{"formula": "W3S2Se2Te2", "sg": "P3m1, No. 156", "case": "-2% (0001) biaxial strain", "xc": "r2SCAN+D3(BJ)", "total energy per atom referenced to zero strain [meV/atom]": 13.25, "mean in-plane stress (negative in compression) [GPa]": -4.989}
{"formula": "CsBrF2", "sg": "P63/mmc, No. 194", "xc": "PET-MAD-S 1.6 (machine-learned potential)", "V/N [Å³/atom]": 30.9}
{"formula": "Sn2CdPbSe4", "sg": "Cmmm, No. 65", "xc": "PET-MAD-S 1.6 (machine-learned potential)", "energy relative to the P2/m ordering [meV/atom]": -13.87}
{"formula": "Zn4TeSSe2", "sg": "Cm, No. 8", "case": "uniaxial strain ∥ [010]: +2.4%", "xc": "r2SCAN", "V/N [Å³/atom]": 23.5}
{"formula": "VZr2S4Te2", "sg": "Cm, No. 8", "case": "shear strain of +1.5% between the [010] and [001] directions", "xc": "r2SCAN+D3(BJ)", "density of electronic states g(E) within roughly 0.2 eV on either side of the Fermi level [states/eV per atom]": 0.398, "near-E_F spin polarization [%]": 70.76, "maximum local spin moment [μ_B]": 1.535, "total energy per atom referenced to zero strain [meV/atom]": 0.465, "τ_shear [GPa]": 0.403}
{"formula": "SnCu2S2Te", "sg": "Imm2, No. 44", "xc": "r2SCAN", "formation energy from the elements [eV per atom]": -0.32}
{"formula": "RuLa2LiO6", "sg": "C2/m, No. 12", "case": "-1.2% (001) biaxial strain", "xc": "PBEsol", "maximum local spin moment [μ_B]": 1.428, "total energy per atom referenced to zero strain [meV/atom]": 2.545, "mean in-plane stress (negative in compression) [GPa]": -2.787, "experiment": "unstrained RuLa2LiO6 (P21/c): ordered moment 2.2 μB (for Ru, give or take 0.2, by neutron diffraction)"}
{"formula": "Ru3NbTi2", "sg": "Amm2, No. 38", "xc": "PET-OMat-S (machine-learned potential)", "formation energy from the elements [eV per atom]": -0.20}